Computed values

Compound; Space group; Case; lab value; Functional; Calculated band gap [eV]
YbAs; Fm-3m; -; band gap 0 eV (a metal, no gap); r2SCAN+D4; 0.00
pyrite-type ZnS2; -; using the r²SCAN-relaxed structure; band gap 2.7 eV; DFT-HSE06; 2.51
CdI2-type MgI2; P-3m1; -; -; vdW-DF2; 3.14
paraelectric CsH2PO4; -; -; -; HSE06+D3; 7.23
wulfenite (MoPbO4); I41/a; -; -; r2SCANh; 3.72
chalcopyrite MnGeP2; -; -; -; HSEsol; 1.87
CoB; Pnma; -; band gap 0 eV (a metal, no gap); rVV10; 0.00
1T-ZrS2; -; geometry optimized at the r²SCAN+rVV10 level; band gap 1.82 eV; QSGW with the vertex; 1.95
Ga2BaGe2O8; P21/c; -; -; HSEsol; 5.37
antifluorite K2Te; -; -; -; r2SCAN0; 3.80
mcconnellite (CrCuO2); -; -; band gap 3.2 eV; r2SCAN0; 4.40
monoclinic Mo3Al2O12; -; -; -; revPBE; 3.71
B1 RbI; -; -; band gap 6.1 eV (rocksalt); DFT-HSE06; 4.79
tetragonal perovskite TiPbO3; -; -; -; PBE0; 3.92
CsSbS2; P21/c; -; -; r2SCAN0; 3.52
Ga2EuSe4; Fddd; geometry optimized at the r²SCAN+rVV10 level; -; LC-ωPBE; 6.97
NaB15; Imma; -; -; PBE0; 1.21
tetragonal zircon BiVO4; I41/amd; -; -; DFT-HSE06; 3.87
CdNa2Ge2Se6; Cc; geometry optimized at the r²SCAN+rVV10 level; -; G0W0 from r2SCAN; 3.00
rock-salt LuN; -; -; band gap 1.6 eV (rock-salt); HSE06+D3; 0.78
O'3-NiNaO2; -; -; -; PBE0; 3.20
AgCs2SbCl6 double perovskite; Fm-3m; -; -; r2SCAN+rVV10; 1.56
gamma-Si3N4; -; -; band gap 5.05 eV (γ, spinel); HSE06+D3; 4.89
sulvanite Cu3VS4; P-43m; on the r2SCAN structure; optical gap 1.3 eV (at an unstated temperature, by infrared absorption); PBE0; 2.76
ZnBi2B2O7; Pba2; using the r²SCAN-relaxed structure; ZnBi2B2O7 (phase not stated): band gap 3.03 eV; DFT-HSE06; 3.73
zircon-type VYO4; -; -; band gap 3.8 eV (zircon, single crystal, optical absorption and reflectance); PBE+U; 2.96
delafossite InCuO2; R-3m; -; -; HSEsol; 1.79
YCl3; C2/m; -; -; DFT-HSE06; 6.46
KCl; -; -; band gap 8.5 eV (NaCl structure, approximate value); r2SCANh; 6.52
InSb2S4Cl; C2/m; -; band gap 1.8 eV (UV-vis diffuse reflectance); HSE06, corrected for spin-orbit coupling; 2.25
CsCl-type CsAu; Pm-3m; -; optical gap 2.6 eV (CsCl type, 298 K); DFT-HSE06; 1.28
Ag2KPS4; I-42m; using the r²SCAN-relaxed structure; band gap 2.92 eV (powder, optical absorption edge); TASK; 2.50